FeGeO3 clinopyroxene(001) slab (C2/c, No. 15), thickness t = 7.5 Å by GGA-PBEsol → surface energy σ 1.15 J/m2
PdZn5 (Amm2, No. 38) by SevenNet-l3i5 (machine-learned potential) → bulk modulus B_0 100 GPa
BaTaRhO6 (P312, No. 149), Cl_O, with 5.56% chlorine by GGA-PBEsol → theoretical largest energy gap near the Fermi level 1.229 eV, theoretical highest occupied to lowest unoccupied eigenvalue gap 0.000 eV
Th5Pb4 (P63/mcm, No. 193), Sn_Pb (8-fold site), substituted fraction x = 1/16 by r2SCAN+SOC (remark: doubtful: it includes the strain energy of another functional's geometry) → substitution energy E_sub -0.31 eV
PtCu6Zn (P4/mmm), neutral Zn vacancy, 32-atom cell, from the pure elements by GGA-PBEsol → formation energy 1.71 eV
Nb2Ru (I4/mmm, No. 139), neutral N_i, 27-atom cell, Ru-rich growth conditions by HSE (remark: doubtful: it includes the strain energy of another functional's geometry) → formation energy -1.05 eV
Nb3MoN4 (P-6m2, No. 187), B_N (next to 6 Nb), substituted fraction x = 1/16 by HISS → DOS near E_F (about ±0.4 eV) 0.229 states/eV per atom
RhCo2Pt (I-4m2, No. 119) by r²SCAN → DOS near E_F (about ±0.2 eV) 0.775 states/eV per atom, mean Fermi velocity ⟨v_F⟩ 3.384 10⁵ m/s, spin polarisation in the vicinity of the Fermi level -55.94 %, maximum local spin moment 2.133 Bohr magnetons
Gd2S3-type Y2O3 by CHGNet 0.3.0 (machine-learned potential) → average volume per atom 13.1 Å³ per atom; vs observed: Y2O3 (Ia-3): volume = 15.07 Å³/atom (298 K, diffraction)
BaAs2Te2Se6 (P-1) by r2SCAN+SOC (remark: doubtful) → hole effective mass (harmonic mean over directions) 0.824 m_e
Ga4AlPSb4 (R3m, No. 160) by PET-OMAD-S (machine-learned potential) → E_form -0.14 eV atom⁻¹
KTaN2 (I-42d, No. 122), C_N, substituted fraction x = 1/16 by HSE → theoretical largest energy gap near the Fermi level 1.798 eV, theoretical highest occupied to lowest unoccupied eigenvalue gap 1.133 eV, total magnetic moment per cell 1 Bohr magnetons, maximum local spin moment 0.304 Bohr magnetons; vs observed: undoped KTaN2 (Pbca): band gap = 2.5 eV (powder, diffuse reflectance)